DFT results

Sc₆CSb (space group R3̄) by r2SCAN -> calculated density 3.925 g/cm³, ⟨dNN⟩ 2.347 Å, cell length a 8.730 Å, c 7.759 Å, average first-shell bond length around the Sc site 2.226 Å
NbW₃S₄Se₄ (space group P6̄m2) by r2SCAN+D3(BJ) -> calculated density 7.734 g/cm³, ⟨dNN⟩ 2.474 Å, cell length a 3.267 Å, c 25.28 Å, mean bond length between the W site and its 6 nearest neighbours 2.459 Å
Cu2GeTe3 (space group Cc) by r2SCAN -> calculated density 6.015 g/cm³, ⟨dNN⟩ 2.564 Å, cell length a 7.312 Å, length of lattice vector b 12.69 Å, c 7.349 Å, lattice angle β of the conventional cell 109.4 deg; vs measured: Cu2GeTe3 (cubic, F-43m): density = 6.14 g/cm³
Cu₆AlGe (space group P4/mmm) by r2SCAN -> calculated density 8.187 g/cm³, ⟨dNN⟩ 2.578 Å, cell length a 3.646 Å, c 7.335 Å, mean bond length between the Al site and its 12 nearest neighbours 2.580 Å
Ca₂CuAgMnO₂S₂ (space group I4̄m2) by PBEsol -> calculated density 5.033 g/cm³, ⟨dNN⟩ 2.353 Å, cell length a 3.880 Å, c 17.64 Å, mean bond length between the Mn site and its 4 nearest neighbours 1.940 Å
La₂RhIn₈ (space group P4/mmm) by r2SCAN -> calculated density 7.762 g/cm³, ⟨dNN⟩ 3.081 Å, cell length a 4.726 Å, c 12.45 Å, mean bond length between the Rh site and its 8 nearest neighbours 2.780 Å; vs measured: a = 4.691, c = 12.3 Å (powder X-ray diffraction of In-flux-grown crystals)
CoNiIn2 (space group P3m1) by PBEsol -> calculated density 8.607 g/cm³, ⟨dNN⟩ 2.524 Å, cell length a 3.037 Å, c 8.388 Å, mean bond length between the Co site and its 12 nearest neighbours 2.783 Å
Sc₂NiVO₆ (space group R3) by r2SCAN -> calculated density 4.630 g/cm³, ⟨dNN⟩ 1.973 Å, cell length a 5.152 Å, c 13.83 Å, mean bond length between the Ni site and its 6 nearest neighbours 2.076 Å